Computed values

MoP2 [C2/m], under biaxial strain of +1.5% in the (001) plane | HISS | calculated VBM–CBM gap: 0.00 eV; vs experiment: unstrained MoP2 (orthorhombic Cmc21): band gap = 0 eV (metallic, no gap)
IrB [P6_3/mmc] | r2SCAN+SOC | electronic DOS in a window of about ±0.2 eV centered on the Fermi energy: 0.143 states/eV per atom
ordered ReAs1.5P2.5 [P1] | HISS | average volume per atom: 16.8 Å^3/atom
SnMg3SrN4 [Cm], under biaxial strain of +1.5% in the (001) plane | optB86b-vdW | calculated E_g (direct): 1.101 eV
VSbO5 [P4/nmm] | BEEF-vdW (remark: without LO-TO splitting) | top zone-centre optical mode: 1021 cm⁻¹
AuAg3Se2 [R32], ε_[11-20] = +1%, uniaxial | PBEsol | average volume per atom: 21.3 Å^3/atom; vs experiment: unstrained AuAg3Se2 (I4132): volume = 20.52 Å³/atom (diffraction)
EuLaPo2 [P4/mmm] | HSEsol | calculated VBM–CBM gap: 0.00 eV
Ru3CoMo4W2 [Amm2] | r2SCAN+rVV10 | average volume per atom: 14.8 Å^3/atom
AlGaNAs [P222_1], under biaxial strain of -1% in the (010) plane | PBEsol | electrical resistivity at 300 K: 58.9 uOhm cm
CdZn2PBr3 [Pm] | r²SCAN | ε(0): 8.4
YAcNa2Te2S2 [P2/m] | MS0 | formation energy per atom: -1.65 eV atom⁻¹
Sc3Sb2Te [P-3m1] | r2SCAN+SOC | average volume per atom: 25.5 Å^3/atom
Cu2BaO2 [I4_1/amd] | PBEsol | calculated E_g (direct): 1.233 eV
LuLaO3 [P6_3/mmc] | SevenNet-0+D3(BJ) (machine-learned potential) | elastic stiffness c44: 61.45 GPa | ν_H: 0.324 | polycrystalline longitudinal sound velocity: 5.340 km/s | aggregate shear-wave velocity V_S: 2.728 km/s | θ_D^el: 361.1 K
AgHg2GaSeS3 [Cm] | r²SCAN | average volume per atom: 24.5 Å^3/atom
Sn2ZnMgAs4 [I-4], under biaxial strain of -1% in the (100) plane | r²SCAN | strain energy per atom: 1.334 meV atom⁻¹ | mean in-plane stress (negative in compression): -0.817 GPa
Ga2AuZr [P4/mmm] | LDA | average volume per atom: 16.7 Å^3/atom
B1 LiF, under biaxial strain of +1.6% in the (110) plane | r²SCAN | calculated VBM–CBM gap: 10.32 eV; vs experiment: unstrained LiF (NaCl structure, Fm-3m): band gap = 13.6 eV
ZnNb [P2_1/m] | r²SCAN | electronic DOS in a window of about ±0.2 eV centered on the Fermi energy: 0.605 states/eV per atom | direction-averaged ω_p: 4.010 eV | ρ_0λ averaged over transport directions: 13.97 10⁻¹⁶ Ω m²
RbSnSe2F [P21/m] | PBE0 | calculated VBM–CBM gap: 2.52 eV
NiAgSb2 [P-3m1] | AM05 | average volume per atom: 19.9 Å^3/atom
Bi2Ca2Ba3O2 [P-4m2] | WC | calculated E_g (direct): 0.304 eV
ordered Al0.5In0.5N [P-4m2], ε_[100] = +2%, uniaxial | r2SCAN+D3(BJ) | minimum optical phonon frequency ω_min at the Γ point (imaginary modes negative): 212.6 cm⁻¹ | mean clamped-ion dielectric constant: 5.659 | directionally averaged long-wavelength refractive index: 2.379
CsLiSe [P4/nmm] | HSE06@PBE | calculated E_g (direct): 3.354 eV
Ta3HfP2 [I4mm] | r²SCAN | mass per unit volume: 13.24 g/cc | mean distance to the closest neighbouring atom: 2.605 angstrom | a-axis length: 3.774 angstrom | c-axis lattice parameter: 13.79 angstrom | average first-shell bond length around the Ta site: 2.677 angstrom
AuAgS2 [C2/m], under uniaxial strain of +2% in the [100] direction, other dimensions fixed | HSE06+D3(BJ) | minimum optical phonon frequency ω_min at the Γ point (imaginary modes negative): 37.62 cm⁻¹
Ga2ZnPdLa [F222] | LDA | electronic DOS in a window of about ±0.4 eV centered on the Fermi energy: 0.638 states/eV per atom
Ga2Ti3 [R-3m] | PBEsol | aggregate shear-wave velocity V_S: 2.885 km/s | θ_D^el: 385.2 K
ordered Hf0.25Zr0.75O2 [I-42m] | HSE06 | calculated E_g (direct): 5.882 eV
AlCuNi2 [P4/mmm] | LDA (remark: doubtful) | average Fermi velocity: 4.399 10⁵ m/s
4H-SiC [P6_3mc], under biaxial strain of -1% in the (11-20) plane | PBEsol | average volume per atom: 10.2 Å^3/atom; vs experiment: unstrained SiC (R3m): volume = 10.36 Å³/atom (diffraction)
CdLa2SiO6 [R-3] | r²SCAN | ε(0): 25.6